First-principles data

[hybrid DFT (HSE06)] GeSe (space group Pmmn): theoretical band gap = 0.52 eV [measured: GeSe (Pnma): band gap 1.13 eV (single crystal, room-temperature absorption)]
[DFT (r2SCAN)] Cu1 Y1 Zn1 (space group Cmcm), cell parameters taken from YPdZn: theoretical band gap = 0.00 eV
[hybrid DFT (HSE06)] Ba1 I1 Se1 (space group Immm), cell parameters taken from BaTeI: theoretical band gap = 3.06 eV
[hybrid DFT (HSE06)] Sn1 Ti3 (space group Pm-3m), uniaxial [111] strain of +1%, laterally clamped: theoretical band gap = 0.00 eV
[DFT (r2SCAN)] Cs2 F6 Pb1 (space group P-3m1), pressure: 4.5 GPa: theoretical band gap = 4.51 eV
[hybrid DFT (HSE06)] zinc-blende CdS (space group F-43m), +0.5% isotropic strain within the (110) plane: theoretical band gap = 1.86 eV [measured: unstrained CdS (sphalerite, F-43m): band gap 2.42 eV (298 K)]
[HSE03+SOC] Cu1 Ta2 W2 (space group C2/m), cell parameters taken from Ta2W2Mo: theoretical band gap = 0.00 eV
[hybrid DFT (HSE06)] As4 Sn3 (space group P-43m): theoretical band gap = 1.03 eV
[r2SCAN+D3(BJ)-ATM] Ca1 Cd1 Ge1 (space group P4/nmm): theoretical band gap = 0.00 eV
[hybrid DFT (HSE06)] Ca1 Cu2 S4 Si1 (space group I-42m): theoretical band gap = 3.05 eV
[HSE12s+SOC] C4 Nb2 Ta1 W1 (space group Pmm2), cell parameters taken from TaWMo2C4: theoretical band gap = 0.00 eV
[DFT (r2SCAN)] Al2 Te4 Zn1 (space group I-4): theoretical band gap = 2.14 eV
[DFT (LDA)] MoNi2Ga (space group P4/mmm): theoretical band gap = 0.00 eV
[HISS+SOC] Pb3CdTe4 (space group Pmmm), +2% biaxial strain in the (001) plane, other dimensions held (remark: doubtful: the gap is so narrow that the bands may be crossed or inverted): theoretical band gap = 0.04 eV
[TASK] ordered CdSe0.5Te0.5 (space group R3m), uniaxial [0001] strain of +2%, laterally clamped: theoretical band gap = 1.37 eV
[r2SCAN+D3(BJ)] Hf3 S2 Se3 Te1 (space group P3m1), -1.6% isotropic strain within the (0001) plane: theoretical band gap = 0.00 eV